- orthorhombic SrCaH<sub>4</sub>(010) surface (space group Pmc2<sub>1</sub>, orthorhombic), 13.9 Å thick layer: HSE06+D3(BJ) theoretical smallest direct gap 3.500 eV
- LiCuHf2Se5 (space group Cmcm), sheet, 1 layer: HSE06 electron affinity 4.0 eV
- Rh, slab cut parallel to the (110) plane, ~13 Å thick, outermost Rh replaced by Ni: PBEsol net moment 0.1 μB per atom
- 3R-MoS<sub>2</sub> (space group R3m, rhombohedral): LAK theoretical band gap 1.0 eV
- rock-salt PbSe: LDA longitudinal speed of sound in a polycrystal 3.450 km/s, transverse speed of sound in a polycrystal 1.961 km/s, elastic Debye temperature 216.2 K [lab value: longitudinal speed of sound 3220 m/s, or 3.22 km/s (NaCl type), transverse speed of sound 1750 m/s (300 K, ultrasonic pulse-echo), Debye temperature 144 K]
- hexagonal NiFe (space group P-6m2, hexagonal), neutral Ni<sub>Fe</sub> center, supercell size: 36 atoms, chemical potential limit: Ni-rich: rSCAN (remark: doubtful: it includes the strain energy of another functional's geometry) defect formation energy -0.4 eV
- orthorhombic Mg<sub>2</sub>Ge<sub>2</sub>C<sub>2</sub>SeS (space group Fmm2, orthorhombic): rSCAN volume 17 Å³ per atom
- Na6SbBi (space group P-6m2), (11-20) surface, 13.6 Å film: PBE+D3 ionization potential 3.1 eV
- ZrTi2N3 (space group I4/mmm), (110) surface, 8.7 Å film: LDA (remark: doubtful: it includes the strain energy of another functional's geometry) surface energy 1.7 J/m²
- orthorhombic Ca<sub>3</sub>NAs(001) surface (space group Pnma, orthorhombic), 13.3 Å thick layer: HSE06 electron affinity 1.4 eV
- Ag2CuSn (space group Pmn21): MACE-MPA-0 (machine-learned potential) shear modulus (Hill average) 17.67 GPa, Young's modulus (Hill average) 49.11 GPa
- tetragonal MoW<sub>3</sub>Se<sub>12</sub> (space group P4, tetragonal): PBE+D3(BJ) (remark: doubtful: the cell and its end members may not have kept one structure) energy of mixing from WSe3 and MoSe3 in the P4/ncc structure -0.270 meV/atom
- Al2CS (space group P3m1), (11-20) surface, 6.9 Å film: HSE06@PBE theoretical smallest direct gap 2.522 eV
- monoclinic HfZrO<sub>4</sub> (space group Pc, monoclinic): PBEsol density 8.351 g/cm³, mean distance to the nearest neighbour 2.060 Å, lattice constant a 5.048 Å, lattice constant b 5.026 Å, lattice constant c 5.231 Å, β of the conventional cell 90.19 °
- W4Cr (space group R-3m), (0001) surface, 4.5 Å film: PW91 density of states within about 0.2 eV of the Fermi level 1.314 states/eV per atom
- PbFBr (space group P4/nmm): vdW-DF volume 25 Å³ per atom [lab value: volume 22.10 Å³/atom (diffraction)]
- hexagonal Ti<sub>2</sub>PBr (space group P-6m2, hexagonal): SevenNet-l3i5 (machine-learned potential) bulk modulus 74 GPa
- rhombohedral GeSb<sub>2</sub>Te<sub>4</sub> (space group R-3m, rhombohedral): r2SCAN lattice constant a 4.295 Å, lattice constant c 39.22 Å [lab value: a = 4.24, c = 41.125 Å (stable, layered)]
- rhombohedral GeSi<sub>3</sub>C<sub>3</sub>Sn(11-20) surface (space group R3m, rhombohedral), 5.0 Å thick layer: PBEsol density of states within about 0.2 eV of the Fermi level 0.285 states/eV per atom
- alpha-PbO2-type SnO<sub>2</sub>(001) surface, 7.9 Å thick layer: r2SCAN theoretical band gap 1.0 eV [lab value: SnO2 (Pbcn): band gap 3.74 eV (film, optical transmission)]
- monoclinic Mn<sub>3</sub>As<sub>2</sub> (space group C2/m, monoclinic): r2SCAN density of states within about 0.2 eV of the Fermi level 0.553 states/eV per atom, spin polarisation near the Fermi level 10.62 %, largest spin moment on one atom 3.277 μB [lab value: ordered moment 4.48 μB (for Mn, give or take 0.13, the largest of four Mn sites, at 3 K, by neutron diffraction, on a powder)]
- monoclinic InGa<sub>3</sub>Se<sub>4</sub> (space group P2<sub>1</sub>/m, monoclinic), neutral Vac<sub>Ga</sub> center (site 2 of 3), 32-atom cell, μ<sub>i</sub> = μ<sub>i</sub>(pure element): r²SCAN+D3(BJ)-ATM (remark: doubtful: it includes the strain energy of another functional's geometry) defect formation energy 3.1 eV
- orthorhombic HfTiGe<sub>2</sub>(010) surface (space group Amm2, orthorhombic), 7.6 Å thick layer: PET-MAD-S 1.6 (machine-learned potential) surface energy 1.5 J/m²
- monoclinic In<sub>4</sub>O<sub>3</sub>Te<sub>3</sub>(010) surface (space group Cm, monoclinic), 4.2 Å thick layer: PBEsol mean distance to the nearest neighbour 2.305 Å, distance between the film's outermost nuclei 3.776 Å, shortest distance between two atoms 2.062 Å
- rutile TiO2 (space group P42/mnm), (110) surface, 9.7 Å film: PBE+U ionization potential 7.4 eV [lab value: ionisation energy 8.2 eV ((110) face)]
- LuGaAl6O12 (space group R3): HSE06@PBE theoretical band gap 6.6 eV
- Ti2CuAl3 (space group Cm), (010) surface, 3.8 Å film: SevenNet-0 (machine-learned potential) surface energy 1.7 J/m²
- rhombohedral Co<sub>3</sub>Cu<sub>3</sub>Al<sub>2</sub>(10-10) surface (space group R-3m, rhombohedral), 4.7 Å thick layer: PBEsol work function 4.8 eV
- Ba2AlSbO6 (space group P4/mmm), neutral O vacancy (next to 2 Sb), 30-atom cell, from the pure elements: LDA (remark: doubtful: it includes the strain energy of another functional's geometry) defect formation energy 4.0 eV
- orthorhombic BaAg<sub>2</sub>SnS<sub>4</sub>(010) surface (space group I222, orthorhombic), 3.6 Å thick layer: r2SCAN ionization potential 6.0 eV
- orthorhombic Ag<sub>2</sub>NiSn(100) surface (space group Pmn2<sub>1</sub>, orthorhombic), 4.6 Å thick layer: PBEsol mean distance to the nearest neighbour 2.642 Å, distance between the film's outermost nuclei 2.534 Å, shortest distance between two atoms 2.590 Å
- monoclinic H<sub>6</sub>AlO<sub>4</sub>Cl (space group C2/c, monoclinic), Se<sub>Cl</sub> center, 1/4 substitution: PBEsol lattice constant a 8.753 Å, lattice constant b 12.99 Å, lattice constant c 5.161 Å, mean distance from the doped site to its 6 nearest neighbours 2.271 Å, change in volume per atom 1.206 %